rev-vdW-DF2 gives a 2D sheet of 12H-cadmium diiodide [P-3m1] (2 layers) an electron affinity (EA) of 4.23 eV. r2SCAN predicts that Mo substituting for Si in ZnSiO3 [Ibam] (1 in 8) has a length of lattice vector a of 9.394 Å, a b lattice parameter of 10.86 Å, a c-axis lattice parameter of 5.509 Å, an average of the 4 shortest interatomic distances from the doping site of 1.897 Å and a change in average atomic volume of 0.937 %. HSE06 predicts that KAuC2 [P4/mmm] has a calculated band gap of 2.87 eV. rVV10 gives a 2D sheet of TiMo<sub>2</sub>S<sub>3</sub>Se<sub>3</sub> [Cm] (1 layer) a cleavage energy of 0.47 J m-2. r2SCAN predicts that a lead-on-sodium substitution in double perovskite NaMgLaWO<sub>6</sub> [C2/m] (1 in 4) has a total spin magnetic moment of the cell of 1 Bohr magnetons and a highest spin moment of any atom of 0.186 Bohr magnetons. r2SCAN predicts that MnPt<sub>6</sub>Zn<sub>5</sub>(010) [Cmmm] (12.0 Å film) (remark: not the ground state) has a surface energy σ of 1.77 J m-2. r2SCAN+rVV10+SOC gives In<sub>3</sub>Te [R-3m] a density of electronic states g(E) within roughly 0.4 eV on either side of the Fermi level of 0.402 states/eV per atom. HISS gives ordered Cd<sub>0.25</sub>Zn<sub>0.75</sub>Te(11-20) [R3m] (10.9 Å film) an electron affinity (EA) of 3.26 eV. r2SCAN predicts that VPd<sub>3</sub>(0001) [P6<sub>3</sub>/mmc] (6.6 Å film) has a work function Φ of 4.69 eV. LDA predicts that a zirconium-on-tantalum substitution in TiTaGe [I4/mmm] (1 in 10) (remark: doubtful: it includes the strain energy of another functional's geometry) has an energy of substitution of 0.12 eV. r2SCAN+D3(BJ)-ATM gives Hg<sub>3</sub>S<sub>2</sub>Se(010) [Cc] (6.3 Å film) a surface energy σ of 0.34 J m-2. HSE06 predicts that a neutral tellurium monovacancy (next to 3 In) in AgIn<sub>2</sub>Te<sub>3</sub>I [P1] (28-atom cell) has a calculated widest band gap in the vicinity of the Fermi level of 0.524 eV and a calculated E<sub>LUMO</sub> − E<sub>HOMO</sub> of 0.296 eV. HSE06 gives a neutral Mo vacancy in WMoGe2Si2 [Amm2] (36-atom cell) a density of electronic states g(E) within roughly 0.4 eV on either side of the Fermi level of 0.103 states/eV per atom. HSE06 gives Sr3Ca5LuAs6 [P31m] (middle pair) a calculated widest band gap in the vicinity of the Fermi level of 2.102 eV. optPBE-vdW gives La<sub>2</sub>Rh(11-20) [R-3m] (4.2 Å film) a density of electronic states g(E) within roughly 0.2 eV on either side of the Fermi level of 1.645 states/eV per atom. PBEsol gives ordered Ta<sub>0.8</sub>Nb<sub>0.2</sub>Ir(101) [P4/mmm] (11.3 Å film) a density of electronic states g(E) within roughly 0.2 eV on either side of the Fermi level of 0.811 states/eV per atom. PBEsol gives Mg2GeO4 [Fddd] a bulk modulus B of 116 GPa. Experimentally, Mg2GeO4 (Pnma) has a bulk modulus of 120 GPa (Brillouin spectroscopy). optB88-vdW gives silver orthoarsenate [P-43n] (remark: doubtful: the average over energy may be far from the value at the Fermi level itself, and can even change the other way) a density of electronic states g(E) within roughly 0.4 eV on either side of the Fermi level of 0.297 states/eV per atom. r2SCAN predicts that a neutral hafnium monovacancy in HfTa<sub>2</sub>Nb<sub>2</sub>C<sub>5</sub> [R-3m] (40-atom cell) has an average outward breathing displacement of the defect's nearest neighbours of 0.066 Å and a maximum atomic displacement in the host lattice of 0.102 Å. HSE06 predicts that LaIrAuGa<sub>2</sub> [P4/nmm] has a calculated band gap of 0.00 eV. r2SCAN+D3(BJ) gives a 2D sheet of Nb<sub>2</sub>Sn<sub>3</sub>S<sub>7</sub>Se<sub>3</sub> [Cm] (1 layer) a calculated minimum direct band gap of 0.350 eV. PET-OMat-S (machine-learned potential) predicts that Ca<sub>2</sub>SnTe<sub>3</sub> [Immm] (remark: without LO-TO splitting) has a maximum zone-center phonon frequency (no LO-TO splitting) of 170 cm-1. HISS predicts that Cd substituting for Mg in MgPtAgGa [F-43m] (1 in 8) (remark: doubtful) has a density of electronic states g(E) within roughly 0.4 eV on either side of the Fermi level of 0.267 states/eV per atom. PBEsol+DMFT predicts that NaCl-type ruthenium monohydride has a largest long-lived d-shell local moment in the paramagnetic state of 0.150 Bohr magnetons and a maximum instantaneous local moment of a d shell of 1.549 Bohr magnetons. r2SCAN gives orthorhombic AGS a directionally averaged hole effective mass (harmonic mean) of 0.539 m₀. r2SCAN predicts that Al<sub>3</sub>VO<sub>6</sub> [Cm] has a calculated density of 4.106 g/cm³, a ⟨d<sub>NN</sub>⟩ of 1.844 Å, a length of lattice vector a of 10.73 Å, a b lattice parameter of 2.876 Å, a c-axis lattice parameter of 6.198 Å and a conventional unit-cell parameter β of 105.6 °. HISS predicts that CrTaC<sub>2</sub>(110) [P4/mmm] (6.5 Å film) (remark: doubtful) has a net magnetic moment μ of 0.65 μB per atom. r2SCAN predicts that a neutral Pd-on-Pt antisite (site 2 of 2) in Ba8Pt3Pd2 [C2/m] (26-atom cell, from the pure elements) has a defect formation energy of 0.75 eV. r2SCAN gives a magnesium-on-gallium substitution in Mn<sub>2</sub>CoGa [F-43m] (1 in 8) (remark: doubtful: the run may have ended in a false, metastable or unconverged electronic or spin state) a density of electronic states g(E) within roughly 0.4 eV on either side of the Fermi level of 0.534 states/eV per atom, a DOS spin polarization near E<sub>F</sub> of -11.48 %, a total spin magnetic moment of the cell of 63.09 Bohr magnetons and a highest spin moment of any atom of 3.665 Bohr magnetons. r2SCAN predicts that a gadolinium-on-yttrium substitution in Y<sub>2</sub>ScGa<sub>2</sub> [P4/mbm] (1 in 12) has an energy of substitution of 0.19 eV. PBEsol gives a neutral oxygen monovacancy (next to 3 In and 2 Sc) in ScIn<sub>2</sub>GaO<sub>6</sub> [Cm] (30-atom cell, from the pure elements) a defect formation energy of 4.42 eV. HSE06 gives PtNi<sub>2</sub>(100) [C2/m] (11.6 Å film) a calculated band gap of 0.00 eV.